* tetragonal CaPdAgPb2 [I-4m2, tetragonal]: rMS-RPBEl energy of formation -0.26 eV per atom
* tetragonal Au4Zn2Al [I4/mmm, tetragonal]: AM05 (remark: doubtful: it relaxed to a cell whose proportions differ from the given one's by over 8%) energy of formation -0.21 eV per atom
* orthorhombic Hf2VNiSi4 [Pmm2, orthorhombic]: MS-PBEl (remark: doubtful: it includes the strain energy of another functional's geometry) energy of formation -0.31 eV per atom
* rhombohedral LaY3Zn3Ga [R-3m, rhombohedral], R-3m order with 50% unlike pairs: SevenNet-0 (machine-learned potential) energy of formation -0.43 eV per atom
* thortveitite (Sc2Si2O7) [C2/m]: MACE-MPA-0 (machine-learned potential) energy of formation -3.34 eV per atom
* Ti3VRu4 [P4/mmm]: PBEsol energy of formation -0.60 eV per atom
* Cs2ZnSi [Cmcm]: LDA (remark: doubtful: it includes the strain energy of another functional's geometry) energy of formation -0.06 eV per atom
* rhombohedral LiLuS2 [R-3m, rhombohedral]: HSE06 energy of formation -2.03 eV per atom
* rhombohedral Hf5Ti2N3 [R-3m, rhombohedral]: r2SCAN energy of formation -1.15 eV per atom
* rhombohedral Sn7C6Si [R3m, rhombohedral]: LDA (remark: doubtful: it includes the strain energy of another functional's geometry) energy of formation 0.98 eV per atom
* orthorhombic HNiO2 [Pmn2_1, orthorhombic]: rev-vdW-DF2 energy of formation -0.97 eV per atom [lab value: HNiO2 (phase not stated): formation enthalpy -391.2 kJ/mol, or -1.014 eV/atom (298 K)]
* InPS2Se2 [P1]: PET-OMat-S (machine-learned potential) energy of formation -0.33 eV per atom
* tetragonal Sc4Li3Zn [P4/mmm, tetragonal]: optB88-vdW energy of formation 0.06 eV per atom
* monoclinic Zr4Te5S [C2/m, monoclinic]: LDA (remark: doubtful: it includes the strain energy of another functional's geometry) energy of formation -1.12 eV per atom
* orthorhombic K3NbO2SeS [Cmm2, orthorhombic]: HSE06 energy of formation -1.83 eV per atom
* zircon-type LuPO4: r2SCAN energy of formation -3.31 eV per atom [lab value: formation enthalpy -1956 kJ/mol (powder, 298.15 K, oxide-melt solution calorimetry)]
* monoclinic AuGa [P2_1/m, monoclinic]: r2SCAN (remark: doubtful: it includes the strain energy of another functional's geometry) energy of formation -0.20 eV per atom
* monoclinic HfTiS2Se2 [P2/m, monoclinic]: rev-vdW-DF2 energy of formation -1.42 eV per atom
* triclinic AgAuGa2Te8 [P-1, triclinic]: HSE06 (remark: doubtful: it includes the strain energy of another functional's geometry) energy of formation -0.07 eV per atom
* Fe7Si2O12 [C2/c]: LAK (remark: doubtful: it includes the strain energy of another functional's geometry) energy of formation -2.02 eV per atom
* tetragonal CsCu2P [I4_1/amd, tetragonal]: SOGGA11 (remark: doubtful: it includes the strain energy of another functional's geometry) energy of formation 0.00 eV per atom
* monoclinic Cu5Pb [C2/m, monoclinic]: PBEsol energy of formation 0.17 eV per atom
* tetragonal La2Pd4GeSb3 [P-4m2, tetragonal]: PBEsol energy of formation -0.91 eV per atom
* B5H9 [I4mm]: RPA@r2SCAN (remark: doubtful: it includes the strain energy of another functional's geometry) energy of formation -0.01 eV per atom
* triclinic Cu2GaAlS4 [P1, triclinic]: MACE-MPA-0 (machine-learned potential) energy of formation -0.66 eV per atom
* rhombohedral Hf5C4N [R-3m, rhombohedral]: PET-OMat-S (machine-learned potential) energy of formation -1.21 eV per atom
* triclinic Zn3STe2 [P1, triclinic]: PET-OMat-S (machine-learned potential) energy of formation -0.40 eV per atom
* orthorhombic Al3S4 [Cmmm, orthorhombic]: r2SCAN energy of formation -1.04 eV per atom
* rhombohedral RbNa2Au3BiP [R3m, rhombohedral]: r2SCAN energy of formation -0.44 eV per atom
* Sc2Pt9Ga [P4/mmm]: HSE06 energy of formation -1.01 eV per atom
* ZrW2AlC2 [P63/mmc]: r2SCAN energy of formation -0.40 eV per atom
* trigonal Ga2AlNP2 [P3m1, trigonal]: HSE06 (remark: doubtful: it includes the strain energy of another functional's geometry) energy of formation -0.39 eV per atom